DFT results

Compound  Space group  Theory  Remark  Result  experimental value
RuIrNiSi6  Imm2  DFT (PBEsol)  -  N(E) within ~0.2 eV of EF 0.354 states/eV per atom  -
TaCa₃O₄  Pm-3m  DFT (PBE)  doubtful: it includes the strain energy of another functional's geometry  ΔHf -2.27 eV/atom  -
tin disulfide  Fd-3m  DFT-LDA  -  calculated minimum direct energy gap 1.078 eV  SnS2 (P-3m1): smallest direct gap = 2.88 eV (optical measurement)
lithium metaplumbate  C2/c  HSE06 hybrid DFT  -  calculated E_gap 2.37 eV  -